First-principles data

ilmenite-type MgSiO3, Mg-site Pb (PbMg), 1-in-8 replacement by r²SCAN => a-axis length 4.790 Å, c lattice constant 13.94 Å, mean distance between the dopant and its 6 nearest neighbours 2.365 Å, lattice volume change on a per-atom basis 5.372 %
SiO2 [Cc] by GGA-PBEsol => a-axis length 5.065 Å, lattice constant b 8.708 Å, c lattice constant 8.367 Å [experiment: a = 18.54, b = 4.99, c = 23.83 Å (X-ray diffraction, on the paper's own axes)]